DFT results

Calculations on a neutral gold vacancy (V_Au) (next to 1 F) in orthorhombic Au4FBr3 in Cmm2, #35 (32-atom cell) with HSE06+D3(BJ) (remark: doubtful: the run may have ended in a false, metastable or unconverged electronic or spin state) yield a calculated widest gap in the density of states around EF of 1.989 eV and a calculated energy gap between occupied and unoccupied states of 0.000 eV.
With GGA-PBEsol, we obtain for fergusonite DyNbO4 a mean separation ⟨d⟩ between dysprosium and its 8 closest neighbors of 2.349 angstrom.
Calculations on a (010)-oriented surface of orthorhombic Sc2ZrCoCu2Al3 in Amm2, #38 (22.6 Å film) with GGA-PBEsol yield an electron work function of 3.4 eV.
With r²SCAN, we obtain for trigonal ScGaAl4N6 in P3m1, #156 a calculated widest gap in the density of states around EF of 3.123 eV and a calculated energy gap between occupied and unoccupied states of 3.123 eV.
With r2SCAN+rVV10, we obtain for a (001)-oriented surface of tetragonal Y5GeTe4 in I4/m, #87 (9.0 Å film) an electron work function of 3.0 eV.
Calculations on a neutral Ti-on-W antisite in Ti2W in P-3m1 (27-atom cell, Ti-rich) with HSE (remark: doubtful: it includes the strain energy of another functional's geometry) yield an energy of formation of 0.4 eV.
With r²SCAN, we obtain for nitrogen replacing oxygen (N_O) (site 4 of 6) in monoclinic CdZn2O3 in Pm, #6 (4.17% N) a lattice parameter along the a axis of 5.809 angstrom, a lattice parameter b of 3.295 angstrom, a unit-cell edge length c of 8.239 angstrom, a mean dopant–neighbour distance over the 4 closest atoms of 2.070 angstrom and a relative change in volume per atom of 0.071 %.
With rigid-ion Morse (force field), we obtain for monoclinic GeO2 in C2/m, #12 a cell volume per atom of 10 Å³/atom. Experiment gives GeO2 (P42/mnm) a volume of 9.20 Å³/atom (diffraction).
With r2SCAN+D3(BJ)+SOC, we obtain for neutral antisite platinum on the gallium sublattice (Pt_Ga) (5-fold site) in tetragonal SrPtGa6 in P4/mmm, #123 (32-atom cell, from the pure elements) (remark: doubtful: it includes the strain energy of another functional's geometry) an energy of formation of -1.1 eV.
With r²SCAN, we obtain for a (001)-oriented surface of orthorhombic Ca2MgO3 in Immm, #71 (4.9 Å film) an ionization potential of 3.2 eV.
With HSE12, we obtain for a (11-20)-oriented surface of rhombohedral PtNi2Si3 in R3m, #160 (7.4 Å film) a calculated VBM–CBM gap of 0.0 eV.
With HSE, we obtain for tin replacing germanium (Sn_Ge) (next to 5 Ge, 2 Nb and 3 Ti) in orthorhombic TiNb2Ge6 in C222, #21 (1 in 24) a DOS within ~0.4 eV of EF of 0.258 states/eV per atom.
With HSE, we obtain for a (11-20)-oriented surface of hexagonal Nb4SnC2P in P-6m2, #187 (4.9 Å film) an electron work function of 3.9 eV.
With r²SCAN, we obtain for a neutral fluorine interstitial defect (F_i) in tetragonal ordered In0.25Ga0.75N in I-42m, #121 (32-atom cell, from the pure elements) an energy of formation of 0.9 eV.
With GGA-PBEsol, we obtain for a (10-10)-oriented slab of Au5Ag (about 9 Å thick ({11-20} on the underlying hexagonal axes), with Ni for the outermost Au) an electron work function of 4.8 eV.
With HSE, we obtain for lead replacing magnesium (Pb_Mg) (site 2 of 2) in orthorhombic Mg3V2O8 in Cmce, #64 (1 in 6) a calculated widest gap in the density of states around EF of 3.248 eV and a calculated energy gap between occupied and unoccupied states of 3.248 eV. When undoped Mg3V2O8 (Cmce) is measured, the optical gap is 3.85 eV (fundamental absorption boundary, optical absorption).